Computed values

compound, space group, experimental value, method, volume [Å³ per atom]
Na3In2CoO6, C2/m, -, DFT (PBEsol), 11.4
alpha-caesium chloride, -, volume = 34.84 Å³/atom (diffraction), DFT (PBEsol), 33.7